| compound | symmetry | system | experiment | method | result |
|---|---|---|---|---|---|
| C4CrNb2Zr | R3m, no. 160 | - | - | MVS | electronic density of states near the Fermi level (within about 0.2 eV) 0.282 states/eV per atom; spin polarization ratio near the Fermi energy 15.43 %; largest on-site spin moment 2.513 μB |
| V4NO | I41md | - | - | hybrid DFT (HSE06) | calculated electronic band gap 0.0 eV |
| TaWN | P4/nmm | - | - | hybrid DFT (HSE06) | calculated electronic band gap 0.0 eV |
| Se5TeTl4 | I4/m, no. 87 | pressurized to 2 GPa | - | rMS-RPBEl | electronic density of states near the Fermi level (within about 0.2 eV) 0.510 states/eV per atom |
| Hf2N2Zr | R3m, no. 160 | pressurized to 5 GPa | - | PET-OMat-S (machine-learned potential) | V/N 14 Å3/atom |
| LaYSc2O6 | P4/mmm | - | - | ωB97X | calculated electronic band gap 8.9 eV |
| cadmium(II) telluride | P42/mnm, no. 136 | - | CdTe (F-43m): volume = 34.01 Å³/atom (diffraction) | DFT (r2SCAN) | V/N 37 Å3/atom |
| Ta2SnTe4 | Imm2 | - | - | DFT (r2SCAN) | formation energy per atom -0.3 eV per atom |